{"formula": "MnP-type vanadium monosulfide", "case": "+1% isotropic strain within the (001) plane", "xc": "PBEsol", "remark": "without LO-TO splitting", "top optical phonon [cm⁻¹]": 407}
{"formula": "TaCr2Mn", "sg": "F-43m, #216", "xc": "PBEsol+SOC", "calculated band gap [eV]": 0.00}
{"formula": "MnAlH6", "sg": "R-3, #148", "xc": "PBEsol", "volume [Å³ per atom]": 7.0}
{"formula": "MgTe (magnesium telluride)", "sg": "Fm-3m, #225", "xc": "PET-OMat-S (machine-learned potential)", "volume [Å³ per atom]": 26.6, "experiment": "MgTe (P63mc): volume = 33.00 Å³/atom (diffraction)"}
{"formula": "MgPb3SnTe5", "sg": "R3m, #160", "xc": "LDA", "volume [Å³ per atom]": 30.6}
{"formula": "1T-ZrTe2", "sg": "P-3m1", "case": "+1% uniaxial strain along [11-20]", "xc": "r2SCAN+D3(BJ)", "lattice constant a [Å]": 3.990, "lattice constant c [Å]": 6.691, "density [g/cm³]": 6.199, "mean distance to the nearest neighbour [Å]": 2.900, "shortest distance from Te to its first shell of neighbours [Å]": 2.900, "longest distance from Te to its first shell of neighbours [Å]": 2.907, "experiment": "unstrained ZrTe2 (P-3m1): density = 6.38 g/cm³; unstrained ZrTe2 (octahedral, P-3m1): a = 3.95, c = 6.63 Å (metal-rich sample)"}
{"formula": "Ti3Al (trititanium aluminide)", "sg": "Pmmn, #59", "xc": "PBEsol", "volume [Å³ per atom]": 16.2, "experiment": "Ti3Al (P63/mmc): volume = 16.72 Å³/atom (300 K, diffraction)"}
{"formula": "BaAg2SnS4", "sg": "I222, #23", "case": "-2.4% axial strain in the [010] direction", "xc": "MACE-MPA-0 (machine-learned potential)", "remark": "without LO-TO splitting", "top optical phonon [cm⁻¹]": 324}
{"formula": "Pd5SiAs", "sg": "P4/mmm, #123", "xc": "PBEsol", "lowest optical phonon at the zone centre (negative if imaginary) [cm⁻¹]": 85.05}
{"formula": "LiInTe2 (lithium indium telluride)", "sg": "P-3m1, #164", "case": "at a pressure of 6 GPa", "xc": "HSE06", "calculated band gap [eV]": 0.67, "experiment": "LiInTe2 (tetragonal, I-42d) at ambient pressure: band gap = 1.5 eV (direct)"}
{"formula": "YWN3", "sg": "R3c", "xc": "HSE06", "calculated band gap [eV]": 2.51}
{"formula": "Nb3W2Mo2", "sg": "R-3m, #166", "xc": "PBEsol", "lowest optical phonon at the zone centre (negative if imaginary) [cm⁻¹]": 137.8, "resistivity from phonons at 300 K (in the basal plane) [μΩ cm]": 4.834, "resistivity from phonons at 300 K (along c) [μΩ cm]": 5.523, "electron-phonon coupling constant λ": 0.244, "electrons' mean free path at 300 K [nm]": 16.76}
{"formula": "Co5Ni", "sg": "P4/mmm", "xc": "r2SCAN", "volume [Å³ per atom]": 10.8}
{"formula": "hexagonal close-packed ruthenium", "xc": "LDA", "elastic constant C13 [GPa]": 213.4, "elastic constant C33 [GPa]": 733.5, "elastic constant C44 [GPa]": 211.7, "Poisson's ratio (Hill average)": 0.253, "longitudinal speed of sound in a polycrystal [km/s]": 7.205, "transverse speed of sound in a polycrystal [km/s]": 4.143, "experiment": "C13 = 168.2 GPa (hcp, single crystal, 298 K), C33 = 640.5 GPa, C44 = 181 GPa, Poisson's ratio = 0.25 (hcp), longitudinal speed of sound = 6530 m/s (hcp, 293 K), transverse speed of sound = 3740 m/s (hcp)"}
{"formula": "Zr3Te2Se", "sg": "R32, #155", "xc": "HSE06", "lowest optical phonon at the zone centre (negative if imaginary) [cm⁻¹]": 116.7}
{"formula": "BaSnS3", "sg": "C2/m, #12", "xc": "WC", "calculated band gap [eV]": 0.67}
{"formula": "Sn6SiO8", "sg": "F-43m, #216", "case": "[110], [001] shear strain component = +3.38%", "xc": "HSE06", "calculated band gap [eV]": 2.34}
{"formula": "Ba3BeN2O", "sg": "P4/mmm, #123", "xc": "BLYP", "remark": "doubtful", "hole mass (harmonic mean over directions) [m_e]": 0.751}
{"formula": "ScFBrI", "sg": "R3m", "xc": "BEEF-vdW", "lowest optical phonon at the zone centre (negative if imaginary) [cm⁻¹]": 70.33}
{"formula": "HgCdZn2Se4", "sg": "Pmm2", "xc": "r2SCAN", "density [g/cm³]": 6.112, "mean distance to the nearest neighbour [Å]": 2.537, "lattice constant a [Å]": 4.151, "lattice constant b [Å]": 4.155, "lattice constant c [Å]": 11.96, "mean distance from the Hg site to its 4 nearest neighbours [Å]": 2.659}
{"formula": "LaPtC2", "sg": "Amm2, #38", "xc": "r2SCAN", "energy of formation [eV per atom]": -0.42}
{"formula": "WPtCd", "sg": "P4/nmm, #129", "case": "+3% biaxial (001) strain at constant perpendicular cell length", "xc": "MACE-MPA-0 (machine-learned potential)", "energy relative to the unstrained cell [meV/atom]": 30.12, "mean in-plane stress, positive in tension [GPa]": 8.264}
{"formula": "Cu2SiS3", "sg": "Cmc2_1, #36", "xc": "r2SCAN", "lattice constant a [Å]": 10.91, "lattice constant b [Å]": 6.352, "lattice constant c [Å]": 6.042, "density [g/cm³]": 3.987, "mean distance to the nearest neighbour [Å]": 2.172, "shortest distance from Si to its first shell of neighbours [Å]": 2.098, "experiment": "a = 3.684, c = 6.004 Å (high-temperature form, 298 K, on the paper's own axes), density = 3.81 g/cm³ (high-temperature form)"}
{"formula": "Cd6S4SeTe", "sg": "P3m1, #156", "xc": "r2SCAN+D4", "remark": "doubtful: the gap is so narrow that the bands may be inverted", "mean electron mass [electron masses]": 0.11}